Crystal, Symmetry, Case, Functional, Remark, Result, expt.
MgMnAu2 (1 1 0) surface, "Fm-3m, #225", 4.5 Å thick film, r2SCAN+rVV10, -, work function 4.10 eV, -
VHfTaO6, P42nm, -, CHGNet 0.3.0 (machine-learned potential), -, lowest optical phonon at the zone centre (negative if imaginary) 49.59 cm⁻¹, -
LaRh2O6, P-31m, -, DFT-r2SCAN, -, density 6.100 g/cm³; mean distance to the nearest neighbour 2.017 Å; lattice constant a 5.193 Å; lattice constant c 5.137 Å; mean distance from Rh to its 6 nearest neighbours 1.966 Å, -
A15 Ti3Au, -, "iridium substituting for gold, substitution level 1/8", WC, -, density of states within about 0.4 eV of the Fermi level 1.151 states/eV per atom, -
Bi2In2STe5, "P2/m, #10", -, HSE06+D3(BJ), -, computed band gap 0.00 eV, -
Be4CdTe5, "I-4m2, #119", -, HISS+SOC, -, computed band gap 2.44 eV, -
Cs2HgClBr3 (1 0 0) surface, "Immm, #71", 13.6 Å thick film, DFT (LDA), doubtful: it includes the strain energy of another functional's geometry, surface energy 0.21 J/m2, -
Hf3Pd3Zn2, "P6_3/mcm, #193", "indium substituting for zinc, substitution level 1/8", DFT-PBEsol, "doubtful: the average over energy may be far from the value at the Fermi level itself, and can even change the other way", density of states within about 0.4 eV of the Fermi level 0.613 states/eV per atom, -
CuCr2Se4, "Fd-3m, #227", -, DFT-PBEsol, -, density of states within about 0.4 eV of the Fermi level 0.350 states/eV per atom; spin polarisation near the Fermi level 67.26 %; largest spin moment on one atom 2.599 μB, "ordered moment 2.81 μB (for Cr, neutron diffraction)"
Mo2InGaO8, C2, -, DFT-PBEsol, doubtful, formation energy -1.80 eV/atom, -
BaMo3Te3 (0001) surface, "P6_3/m, #176", 4.6 Å thick film, DFT-HSE06, -, electron affinity 3.40 eV, -
Cs3KAu2P2, "Pm, #6", "neutral gold monovacancy, 32-site supercell", r2SCAN+D3(BJ)-ATM, "doubtful: the moment doesn't fit the electron count, so bands are partly filled on this k-mesh", net spin moment of the cell 0.765 μB; largest spin moment on one atom 0.149 μB, -
Ti2PS2, "R-3m, #166", "nanosheet, 1 monolayer", vdW-DF3-opt2, -, formation energy -1.32 eV/atom, -
BeCu2Br4, I-42m, "(100) surface, 5.6 Å film", DFT-PBEsol, -, electron affinity 3.13 eV, -
La2H5, "I4_1/amd, #141", "neutral oxygen interstitial, hydrogen-rich, 28 atoms/cell", mBEEF, doubtful: it includes the strain energy of another functional's geometry, formation energy -5.63 eV, -
ScPd6Sn2, P-62m, -, SevenNet-0 (machine-learned potential), -, bulk modulus 131 GPa, -
Ga3AlSeTe5 (0 1 0) surface, "Cm, #8", 6.2 Å thick film, DFT-HSE06, -, surface energy 0.32 J/m2, -
Y5Bi4S (0 0 1) surface, "I4/m, #87", 12.3 Å thick film, DFT-PBEsol, -, computed band gap 0.00 eV, -
Ir3Rh3Pt, "R-3, #148", -, DFT-HSE06, doubtful: it includes the strain energy of another functional's geometry, formation energy 0.00 eV/atom, -
HfZr2SiC4 (11-20) surface, "P3m1, #156", 3.4 Å thick film, vdW-DF2, -, electron affinity 3.43 eV, -
Ga3AlP3As, "Pm, #6", -, DFT-r2SCAN, -, bulk modulus 85 GPa, -
V9W2, C2/m, -, PET-OMat-S (machine-learned potential), -, bulk modulus 186 GPa, -
RhTaO4 (0 0 1) surface, "P2/c, #13", 10.2 Å thick film, DFT-PBEsol, -, surface energy 1.74 J/m2, -
KRuO4, "I4_1/a, #88", -, DFT-HSE06, -, density of states within about 0.4 eV of the Fermi level 0.006 states/eV per atom; largest spin moment on one atom 0.446 μB, "ordered moment 0.57 μB (for Ru, 3.5 K, neutron powder diffraction)"